DFT results

| formula | space group | case | measured | method | remark | volume [Å³/atom] |
|---|---|---|---|---|---|---|
| tetragonal LiAsSe₂ | P4/mmm, #123 | - | LiAsSe2 (Cc): volume 21.74 Å³/atom (100 K, diffraction) | PET-OMAD-S (machine-learned potential) | - | 19 |
| cubic TiAs | Fm3̄m, #225 | - | - | r²SCAN+rVV10 | - | 17 |
| ScIn2GaO6 | R3 | -2.4% uniaxial strain along [11-20] | - | MACE-MPA-0+D3(BJ) (machine-learned potential) | - | 12 |
| orthorhombic InSc₆N₇ | Immm, #71 | at 6 GPa | - | MACE-MPA-0 (machine-learned potential) | - | 11 |
| monoclinic Te | C2/m, #12 | - | Te (P3121): volume 34.00 Å³/atom (diffraction) | LAK | - | 35 |
| wurtzite ZnO | P6₃mc, #186 | -0.75% uniaxial strain parallel to [112̄0] | unstrained ZnO (P63mc): volume 11.90 Å³/atom (293 K, diffraction) | DFT (PBEsol) | - | 12 |
| orthorhombic NiCoMn₂ | Pmmm, #47 | - | - | DFT (PBEsol) | not the ground state | 10 |
| monoclinic Ni₂Co₃Si₁₀ | C2/m, #12 | -1% uniaxial strain parallel to [010] | - | DFT (PBE) | - | 13 |
| CrVO4-type VPO4 | Cmcm | - | volume 10.65 Å³/atom (diffraction) | DFT (PBEsol) | not the ground state | 11 |
| cubic Sc₃BBi | Pm3̄m, #221 | - | - | revTPSS | - | 20 |
| tetragonal CdPbRb₂Cl₆ | P4/mmm, #123 | at 3 GPa | - | DFT (PBE) | - | 31 |
| Nb2AsP | Imm2 | +0.8% biaxial strain in the (001) plane | - | vdW-DF-C09 | - | 17 |
| cubic PbCoNb | F4̄3m, #216 | (110) biaxial strain, ε = +1.5% | - | DFT (PBEsol) | - | 18 |
| wurtzite InSb | - | - | InSb (F-43m): volume 34.12 Å³/atom (diffraction) | PET-MAD-S 1.6 (machine-learned potential) | - | 35 |
| B1 SiC | - | - | SiC (R3m): volume 10.34 Å³/atom (diffraction) | non-SCC DFTB (tight binding) | - | 11 |
| hexagonal diamond Sn | - | (112̄0) biaxial strain, ε = -1% | unstrained Sn (I41/amd): volume 27.06 Å³/atom (298 K, diffraction) | DFT (PBEsol) | - | 34 |
| Si3CGe2 | P3m1 | - | - | PET-OMat-S (machine-learned potential) | - | 18 |
| monoclinic ordered Mg₀.₅Zn₀.₅O | Cm, #8 | +2.4% uniaxial strain parallel to [010] | - | r2SCAN meta-GGA | - | 12 |
| tetragonal ordered PtGe₀.₅Si₀.₅ | P4/mmm, #123 | at 8 GPa | - | BLYP | - | 16 |
| L10 PtFe | P4/mmm | at 3 GPa | PtFe (P4/mmm) at ambient pressure: volume 13.80 Å³/atom (diffraction) | DFT (PBEsol) | - | 13 |
| trigonal Cd₃SSeTe | P3m1, #156 | - | - | DFT-LDA | - | 28 |
| rhombohedral NiRuGe₄ | R3̄m, #166 | (112̄0) biaxial strain, ε = +2% | - | DFT (PBEsol) | - | 16 |
| K2VF6 | Cmcm | - | - | PBE+U | - | 16 |
| trigonal Mo₂W₂TaC₅ | P3m1, #156 | P3m1-ordered, unlike-pair fraction 17% | - | PET-OMat-S (machine-learned potential) | - | 11 |